Computed values

(010) Cd2 Se1 Te2 Zn1 surface (space group Imm2, orthorhombic), 6.6 Å thick film; PBE0@PBE; IP: 6.04 eV
Mg1 Se2 Zn1, thin film exposing the (11-20) face, film thickness ~8 Å, {110}-oriented with respect to the parent cubic axes; PBE; IP: 5.96 eV
SiAs, sheet; HSE06@PBE; IP: 5.81 eV
O1 Pb1 (space group Pmn21, orthorhombic), isolated sheet, 3 monolayers; rev-vdW-DF2; IP: 4.78 eV
(100) Bi2 O2 Se1 surface (space group I4/mmm, tetragonal), 3.9 Å thick film; r2SCAN; IP: 5.13 eV; vs experimental value: Bi2 O2 Se1 (I4/mmm): ionisation energy = 5.1 eV (n-type, valence band level)
alpha-SnSe, isolated sheet, 4 monolayers; rev-vdW-DF2; IP: 4.54 eV; vs experimental value: SnSe (orthorhombic (GeS-type, Pnma)): ionisation energy = 4.92 eV ((100) face, XPS secondary cut-off)
(11-20) Co2 Nb1 Sb2 Sc1 surface (space group R3m, rhombohedral), 4.2 Å thick film; PBE; IP: 3.79 eV
(10-10) wurtzite CdTe surface (space group P63mc, hexagonal), 16.1 Å thick film; WC; IP: 5.33 eV; vs experimental value: CdTe (phase not stated): ionisation energy = 5.78 eV (photothreshold)
(10-11) A-type Lu2O3 surface (space group P-3m1, trigonal), 10.9 Å thick film; PBE; IP: 2.10 eV
(11-20) h-WO3 surface (space group P6/mmm, hexagonal), 8.7 Å thick film; r2SCAN; IP: 7.17 eV
SnSi2Ge3 (space group Imm2), (010) surface, 12.1 Å film, hydrogen-capped; PBE0@PBE; IP: 4.82 eV
InSb (space group Pa-3), (001) surface, 11.9 Å film; r2SCAN; IP: 4.58 eV; vs experimental value: InSb (F-43m): ionisation energy = 4.8 eV (sum of gap and electron affinity)
(100) Ag2 Ge1 S3 surface (space group Cmc21, orthorhombic), 17.5 Å thick film; PBEsol; IP: 5.58 eV
Ga1 Te1 (space group R3m, rhombohedral), isolated sheet, 2 monolayers; HSE06@PBE; IP: 5.22 eV; vs experimental value: Ga1 Te1 (C2/m): ionisation energy = 4.95 eV
BaSnS2, (010) film, about 12 Å thick, with Sr for the outermost Ba; HSE06@PBE; IP: 4.42 eV
S7 Se1 Sn4 (space group Pm, monoclinic), isolated sheet, 2 monolayers; optB88-vdW (remark: doubtful); IP: 6.68 eV
Bi1 Sb1 Se1 Te2 (space group R3m, rhombohedral), isolated sheet, 1 ML; r2SCAN+D3(BJ) (remark: doubtful); IP: 5.73 eV
orthorhombic CrI2, isolated sheet, 1 ML; PBE+D3(BJ); IP: 4.44 eV
(001) N5 Ta3 surface (space group Cmcm, orthorhombic), 15.4 Å thick film; LDA; IP: 4.82 eV; vs experimental value: N5 Ta3 (orthorhombic, Cmcm): ionisation energy = 6.2 eV (nanostructure, UPS)
Br1 I1 Nb1 O1 (space group C2, monoclinic), isolated sheet, 2 monolayers; HSE06@PBE; IP: 5.80 eV
SnGe3 (space group R3m), (11-20) surface, 6.4 Å film, hydrogen-capped; r2SCAN; IP: 4.81 eV
(11-20) Al2 As1 Sb1 surface (space group P3m1, trigonal), 6.3 Å thick film; PBEsol; IP: 5.11 eV
(10-10) wurtzite AlP surface (space group P63mc, hexagonal), 6.7 Å thick film; AM05; IP: 5.69 eV
Ge4 H1, isolated sheet, F substituted for the outermost H atoms; PBE; IP: 6.96 eV
In4 S1 Se1 Te2, isolated sheet; PBEsol (remark: doubtful); IP: 5.18 eV
(110) Pb3 Se1 Te2 surface (space group I4/mmm, tetragonal), 6.3 Å thick film; PBE0@PBE; IP: 4.93 eV
(110) zinc blende SiGe surface (space group F-43m, cubic), d_slab = 9.8 Å, hydrogen termination; HSEsol; IP: 4.93 eV
(100) Se1 Te1 Zn2 surface (space group Pmn21, orthorhombic), 4.1 Å thick film; PBEsol; IP: 5.79 eV
N4 Si3, thin film exposing the (0001) face, roughly 7 Å in thickness, outermost N sites occupied by As; HSE06@PBE; IP: 5.84 eV
(11-20) As2 Ba1 Sr1 Zn1 surface (space group P3m1, trigonal), 6.6 Å thick film; PBEsol; IP: 3.81 eV
(110) diamond cubic Si surface (space group Fd-3m, cubic), d_slab = 5.8 Å, hydrogen termination; PBE; IP: 4.87 eV
(11-20) Ge1 Sn1 surface (space group R-3m, rhombohedral), d_slab = 4.3 Å, hydrogen termination; r2SCAN; IP: 5.09 eV